{"formula": "AsCl5La2Na2", "sg": "I4/mmm", "xc": "HSE06+D3(BJ)", "computed smallest direct gap [eV]": 0.527}
{"formula": "α-CF4", "sg": "C2/c", "case": "+1% biaxial strain in the (001) plane", "xc": "GW (G0W0@r2SCAN)", "computed smallest direct gap [eV]": 14.66}
{"formula": "lead cadmium selenide (PbCdSe2)", "sg": "P3m1", "case": "at 6 GPa", "xc": "TM", "computed smallest direct gap [eV]": 1.097}
{"formula": "RaO", "sg": "P63mc", "xc": "DFT-HSE06", "computed smallest direct gap [eV]": 2.833, "shear modulus (Hill average) [GPa]": 7.09, "Young's modulus (Hill average) [GPa]": 19.93, "energy relative to the rocksalt structure [meV/atom]": 19.58, "Poisson's ratio (Hill average)": 0.406, "longitudinal speed of sound in a polycrystal [km/s]": 2.513}
{"formula": "HKSe", "sg": "P2_1/m", "case": "on the lattice of RbHSe", "xc": "BEEF-vdW", "computed smallest direct gap [eV]": 2.485}
{"formula": "GeIO6Sc", "sg": "P312", "xc": "DFT-HSE06", "remark": "doubtful: the cell's symmetry or starting geometry may have kept it from a lower structure", "computed smallest direct gap [eV]": 2.428, "median energy of the optical transitions [eV]": 8.089}
{"formula": "ordered Cd0.2Zn0.8S0.2Se0.8", "sg": "I-4m2", "xc": "DFT-PBEsol", "computed smallest direct gap [eV]": 1.073}
{"formula": "Cd5HgS5Se", "sg": "Cm", "xc": "DFT-PBEsol", "computed smallest direct gap [eV]": 0.614}
{"formula": "Ag6AsPO8", "sg": "R3", "case": "-3% biaxial strain in the (10-10) plane", "xc": "GW (G0W0@PBE)", "remark": "doubtful: the cells may differ in a second way, such as a distortion that only some of them made, so their differences needn't come from the stated change", "computed smallest direct gap [eV]": 1.300}
{"formula": "InNa4S8ScY2", "sg": "C2/m", "case": "+2% biaxial strain in the (100) plane", "xc": "DFT-HSE06", "computed smallest direct gap [eV]": 2.161, "median energy of the optical transitions [eV]": 6.758}
{"formula": "BiGeNaTe3", "sg": "P3m1", "case": "+2% uniaxial strain along [0001], other dimensions held", "xc": "DFT-PBEsol", "computed smallest direct gap [eV]": 1.121}
{"formula": "In3AlP3Sb", "sg": "Pm", "xc": "EV93", "computed smallest direct gap [eV]": 0.297}
{"formula": "C6FI2N3O6", "sg": "C2", "case": "on the lattice of C6HI2N3O6", "xc": "r2SCAN+D3(BJ)", "computed smallest direct gap [eV]": 2.034}
{"formula": "magnesium tin bromide (MgSnBr6)", "sg": "R-3", "xc": "DFT-HSE06", "computed smallest direct gap [eV]": 2.300, "shear modulus (Hill average) [GPa]": 14.78, "Young's modulus (Hill average) [GPa]": 36.19, "elastic constant C11 [GPa]": 35.52, "elastic constant C12 [GPa]": 7.77, "elastic constant C13 [GPa]": 16.36}
{"formula": "In2Mg2S3Te2", "sg": "P-3m1", "xc": "HSE06+D3", "computed smallest direct gap [eV]": 2.373}
{"formula": "β-O5V2", "case": "+2% biaxial strain in the (001) plane, other dimensions held", "xc": "MS-PBEl", "computed smallest direct gap [eV]": 2.002, "observed": "unstrained O5V2 (Pmmn): smallest direct gap = 2.3 eV (powder, diffuse reflectance)"}
{"formula": "fcc Ar", "xc": "r2SCAN+D3(BJ)", "computed smallest direct gap [eV]": 9.582, "observed": "band gap = 14.19 eV (fcc)"}
{"formula": "Zr4Rh4SbAs3", "sg": "P-43m", "xc": "PBEsol0", "computed smallest direct gap [eV]": 2.432}
{"formula": "AsBiCdO5", "sg": "P-1", "case": "+1.5% biaxial strain in the (001) plane", "xc": "DFT-HSE06", "computed smallest direct gap [eV]": 4.589}
{"formula": "CuGe2P3", "sg": "Cc", "xc": "optB88-vdW", "remark": "doubtful: the gap is so narrow that the bands may be crossed or inverted", "computed smallest direct gap [eV]": 0.351, "observed": "CuGe2P3 (E1, F-43m): optical gap = 0.9 eV (powder, 300 K, diffuse reflection)"}
{"formula": "AsGa6P5", "sg": "C222", "case": "+0.8% uniaxial strain along [010]", "xc": "DFT-HSE06", "computed smallest direct gap [eV]": 2.180}
{"formula": "cubic spinel Ge3N4", "xc": "r2SCAN50", "computed smallest direct gap [eV]": 6.485, "median energy of the optical transitions [eV]": 12.51}
{"formula": "As3N5", "sg": "C2/c", "case": "at 10 GPa", "xc": "DFT-PBEsol", "computed smallest direct gap [eV]": 1.135}
{"formula": "NaAu3ZrTe4", "sg": "P-42m", "case": "-3.6% biaxial strain in the (100) plane", "xc": "DFT (LDA)", "computed smallest direct gap [eV]": 0.737}